Calculated properties

1. InSe (R3m, rhombohedral), two-dimensional crystal, 3 layers thick: optB86b-vdW electron affinity (EA) 4.87 eV [measured: InSe (layered, R3m): electron affinity = 4.45 eV (few layers)]
2. WMo₂S₃Se₃ (Cm, monoclinic), two-dimensional crystal, 1 layer thick: PBE+D3(BJ) calculated band gap 1.66 eV
3. orthorhombic BaBr₂ (0 0 1) surface (Pnma, orthorhombic), thickness t = 9.9 Å: DFT (r2SCAN) electron affinity (EA) 1.62 eV
4. TiTaSi₄ (P2₁/m, monoclinic): RPBE density of states within about 0.4 eV of the Fermi energy 0.397 states/eV per atom
5. Cu₂TlS₂ (1 0 1) surface (I4/mmm, tetragonal), thickness t = 10.7 Å: DFT (r2SCAN) (remark: doubtful: it includes the strain energy of another functional's geometry) γ_surf 0.43 J/m^2
6. TaN, (11-20) film, about 7 Å thick, with Mo for the outermost Ta: DFT-PBE density of states within about 0.2 eV of the Fermi energy 0.663 states/eV per atom, largest on-site spin moment 0.008 μ_B
7. B2NP (R3m), (11-20) surface, 7.2 Å film: HSE03 ionisation energy 5.35 eV
8. tetragonal ZnF₂, neutral O at an interstitial site (Oᵢ), supercell of 24 atoms, under zinc-rich conditions: DFT-PBEsol formation enthalpy 2.84 eV
9. HfSi₃O₈ (C2, monoclinic), N replacing O (NO) (site 1 of 4), sublattice concentration 1/16: PBE+rVV10L net spin magnetic moment per cell 1 μ_B, largest on-site spin moment 0.522 μ_B
10. 1T-SnSe₂, two-dimensional crystal, 1 layer thick: PBE+D3(BJ) heat of formation -0.27 eV/atom
11. β-Y2Si2O7 (C2/m), (110) surface, 16.3 Å film: SevenNet-0+D3(BJ) (machine-learned potential) γ_surf 1.23 J/m^2
12. Al₄GeO₈ (C2/m, monoclinic): DFT-PBEsol K_0 181 GPa